Al₂Co₃O₁₂Si₃ garnet by revPBE+D3 (remark: D3 may have made this false; in its own antiferromagnetic order) -> magnetization M 0.00 Bohr magnetons per atom
thortveitite-type Mn2P2O7 [C2/m] by hybrid DFT (HSE06) (remark: in its own antiferromagnetic order) -> magnetization M 0.00 Bohr magnetons per atom
hexagonal AsCV₂ [P6₃/mmc] by PBE+D3 -> magnetization M 0.00 Bohr magnetons per atom
rhombohedral Fe₃Y [R3̄m] by HSE06+D3 -> magnetization M 1.80 Bohr magnetons per atom [measured: saturation moment per atom 1.25 μB]
monoclinic CdCuO₆Se₂ [P2₁/c] by optB86b-vdW (remark: in its own antiferromagnetic order) -> magnetization M 0.00 Bohr magnetons per atom
monoclinic CuHgO₆Se₂ [P2₁/c] by vdW-DF-cx (remark: in its own antiferromagnetic order) -> magnetization M 0.00 Bohr magnetons per atom
A-type dicerium trioxide by HSEsol (remark: in its own antiferromagnetic order) -> magnetization M 0.00 Bohr magnetons per atom
alpha-chromium sesquioxide by optB88-vdW (remark: in its own antiferromagnetic order) -> magnetization M 0.00 Bohr magnetons per atom
orthorhombic perovskite samarium ferrite by revTPSS (remark: in its own antiferromagnetic order; 4f moments left out) -> magnetization M 0.00 Bohr magnetons per atom [measured: saturation moment per atom 0.0082 μB (orthoferrite, in a saturating field, weak ferromagnetic moment of canted antiferromagnet)]
orthorhombic nickelous sulfate [Cmcm] by optB88-vdW (remark: in its own antiferromagnetic order) -> magnetization M 0.00 Bohr magnetons per atom
rhombohedral Fe₂LuO₄ [R3̄m] by rev-vdW-DF2 (remark: in its own antiferromagnetic order) -> magnetization M 0.00 Bohr magnetons per atom [measured: saturation moment per atom 0.4143 μB (charge-ordered layered rhombohedral-derived, magnetisation)]
erbium ferrite orthoferrite by r2SCAN+rVV10 (remark: in its own antiferromagnetic order; 4f moments left out) -> magnetization M 0.00 Bohr magnetons per atom
beta1-trinickel silicide by r2SCAN+D3 -> magnetization M 0.00 Bohr magnetons per atom
cubic thallium manganese trichloride by PBE+U (remark: in its own antiferromagnetic order) -> magnetization M 0.00 Bohr magnetons per atom
1T-nickel ditelluride [P3̄m1] by r2SCAN+D4 -> magnetization M 0.00 Bohr magnetons per atom
cubic magnesium chromite [Fd3̄m] by HSE06+D3 (remark: in its own antiferromagnetic order) -> magnetization M 0.00 Bohr magnetons per atom
trirutile nickel tantalate by MS2 (remark: in its own antiferromagnetic order) -> magnetization M 0.00 Bohr magnetons per atom
Heusler Co₂SiTi by DFT-PBE -> magnetization M 0.50 Bohr magnetons per atom [measured: saturation moment per atom 0.49 μB (L2_1 Heusler, 5 K, SQUID magnetometry)]
FeB-type lanthanum monosilicide by BEEF-vdW -> magnetization M 0.00 Bohr magnetons per atom
zircon-type europium(III) vanadate by r2SCAN+D4 -> magnetization M 1.00 Bohr magnetons per atom
monoclinic WO2 [P21/c] by HSEsol -> magnetization M 0.00 Bohr magnetons per atom
MnNb2O6 [Pbcn] by PBE0 (remark: in its own antiferromagnetic order) -> magnetization M 0.00 Bohr magnetons per atom
barringerite (diiron phosphide) by r2SCANh (remark: in its own antiferromagnetic order) -> magnetization M 0.00 Bohr magnetons per atom [measured: saturation moment per atom 0.9567 μB (hexagonal Fe2P type, magnetisation)]
cubic Laves phase HfV₂ by DFT (r2SCAN) (remark: in its own antiferromagnetic order) -> magnetization M 0.00 Bohr magnetons per atom